Calculated properties

trigonal InZnCa [P31m, no. 157], neutral Zn vacancy (V_Zn), 27-atom supercell / HSE / density of states within about 0.4 eV of the Fermi level 0.426 states/eV per atom
tetragonal GaZnPdRh [P4mm, no. 99], (1 1 0) surface, 10.7 Å thin film / r²SCAN+rVV10 / work function 4.95 eV
rhombohedral CuAgBa2 [R3m, no. 160], (11-20) surface, 9.2 Å thin film / r²SCAN / surface energy 0.51 J/m2
Co2FeGe [Pm-3m] / DFT-LDA (remark: doubtful: it includes the strain energy of another functional's geometry) / energy of formation -0.05 eV/atom; vs observed: Co2FeGe (Fm-3m): formation enthalpy = -0.1202 eV/atom (powder, 298 K, high-temperature direct synthesis calorimetry)
orthorhombic Nb5Si2P [Fmmm, no. 69] / HSE / density of states within about 0.4 eV of the Fermi level 0.421 states/eV per atom
rhombohedral Sn3TeSe8 [R-3m, no. 166], atomically thin sheet, 2 monolayers / r²SCAN+D3(BJ) / mean distance to the nearest neighbour 2.723 Å / height between the outermost atoms 9.546 Å / mean spacing of the layers 6.327 Å
GaO [Immm], (010) surface, 9.9 Å film / MACE-MPA-0 (machine-learned potential) / surface energy 0.52 J/m2
monoclinic Sn2CdCaRb4 [C2/m, no. 12] / PET-OMAD-S (machine-learned potential) / bulk modulus 12 GPa
rhombohedral Zn3Cd4S5Te2 [R3m, no. 160], neutral interstitial Cu atom (Cu_i), supercell size: 42 atoms, reference: pure elements / r²SCAN / defect formation energy 1.89 eV
rhombohedral CrAuTe2 [R-3m, no. 166], (11-20) surface, 7.9 Å thin film / AM05 / density of states within about 0.2 eV of the Fermi level 0.234 states/eV per atom / spin polarisation near the Fermi level 69.59 % / largest spin moment on one atom 3.465 μB
monoclinic NbTeSeI2 [C2/m, no. 12], atomically thin sheet, 1 layer thick / r²SCAN+D3(BJ) / energy of formation -0.65 eV/atom
monoclinic Cd5Pb3S6Te2 [Cm, no. 8], As atom occupying a S lattice site (As_S) (site 2 of 6), 1 of 12 replaced / HSE / computed widest gap near the Fermi level 1.115 eV / computed gap between filled and empty levels 0.000 eV
rhombohedral Ni3Mg5O8 [R-3m, no. 166] / LAK / largest spin moment on one atom 1.671 μB
Ga4B2As5Sb [P3m1], neutral B vacancy (site 1 of 2), 36-atom cell / r²SCAN (remark: doubtful: the moment doesn't fit the electron count, so bands are partly filled on this k-mesh) / net spin moment of the cell 1.375 μB / largest spin moment on one atom 0.148 μB
A15 SnV3 [Pm-3n, no. 223], Pt atom occupying a Sn lattice site (Pt_Sn), 1 of 8 replaced / r²SCAN+SOC / density of states within about 0.4 eV of the Fermi level 1.167 states/eV per atom
orthorhombic Cr3CN [Cmcm, no. 63], (1 1 0) surface, 7.9 Å thin film / HISS (remark: doubtful: it includes the strain energy of another functional's geometry) / surface energy 2.56 J/m2
K3Cl2I [P-3m1], (11-20) surface, 11.4 Å film / r²SCAN / surface energy 0.24 J/m2
sinoite (Si2N2O), Sb atom occupying an O lattice site (Sb_O), 8.33% Sb substitution / HSE / computed widest gap near the Fermi level 2.898 eV / computed gap between filled and empty levels 1.969 eV / net spin moment of the cell 1 μB / largest spin moment on one atom 0.304 μB
cubic Co7Hf4Ge6 [Im-3m, no. 229], Ir atom occupying a Co lattice site (Ir_Co) (6-fold site), 1 of 14 replaced / r²SCAN+rVV10 / density of states within about 0.4 eV of the Fermi level 0.460 states/eV per atom
tetragonal FeF3 [I41/amd, no. 141], Co atom occupying a Fe lattice site (Co_Fe), 1 of 8 replaced / HSE12s / computed widest gap near the Fermi level 5.070 eV / computed gap between filled and empty levels 5.070 eV / net spin moment of the cell 1 μB / largest spin moment on one atom 4.369 μB
rhombohedral Bi2Au3K2Fr [R-3m, no. 166] / r²SCAN / bulk modulus 19 GPa
rhombohedral HfGe4SiN8 [R3m, no. 160], P atom occupying a N lattice site (P_N) (next to 1 Si), 1 of 32 replaced / HSE (remark: doubtful: it includes the strain energy of another functional's geometry) / substitution energy 3.53 eV
In2Ga2S3Te [P3m1], neutral Ga-on-Te antisite, 32-atom cell / r²SCAN+D3(BJ) / mean outward shift of the defect site's first shell of neighbours 0.083 Å / largest shift of a host atom 0.112 Å
Pt2CuAl [P4/mmm], Be substituting for Cu, 1 in 8 / r²SCAN / lattice constant a 3.967 Å / lattice constant c 3.472 Å / mean distance from the doped site to its 12 nearest neighbours 2.664 Å / change in volume per atom -0.656 %
tetragonal Hg3Cd5Te8 [P-4, no. 81], S atom occupying a Te lattice site (S_Te) (next to 2 Cd and 2 Hg), 6.25% S substitution / HSEsol / computed widest gap near the Fermi level 0.864 eV / computed gap between filled and empty levels 0.864 eV
SrNiSi [P213], (001) surface, 9.4 Å film / r²SCAN / surface energy 1.21 J/m2
monoclinic YSc3GeBiTe2 [Pm, no. 6] / PET-MAD-S 1.6 (machine-learned potential) / bulk modulus 60 GPa
Pd8AgGa2 [C2/m], (110) surface, 3.8 Å film / HSE / computed band gap 0.00 eV
Co2Ir3Al5 [C2/m] / GGA-PBEsol / energy of formation -0.80 eV/atom
rhombohedral SiBiSe3 [R-3, no. 148], Al atom occupying a Si lattice site (Al_Si), 1 of 6 replaced / r²SCAN+D3(BJ) / substitution energy -0.08 eV
triclinic Cu6Pt5Ni3Co2 [P1, no. 1] / EAM (force field) / volume 12.1 Å³/atom
monoclinic GaInSb2 [Pm, no. 6], S atom occupying a Sb lattice site (S_Sb) (site 5 of 6), 1 of 12 replaced / GGA-PBEsol (remark: doubtful) / substitution energy -0.53 eV